Computed values

With GGA-PBE, we obtain for BiSbTe₃ (Cc) a mean atomic volume of 35.7 A^3/atom.
Calculations on AlBN₂ (P3m1) (ε_biax = -1.2% in the (0001) plane) with DFT-LDA yield a mean atomic volume of 7.9 A^3/atom.
Calculations on Ba₂Cd₂BiAsF₂ (P4mm) with GGA-PBE yield a mean atomic volume of 25.8 A^3/atom.
Measurements on unstrained W2CoB2 (Immm) find a volume of 10.26 Å³/atom (diffraction). With GGA-PBEsol, we obtain for W₂CoB₂ (Immm) (uniaxial [100] strain of -0.5%) a mean atomic volume of 10.1 A^3/atom.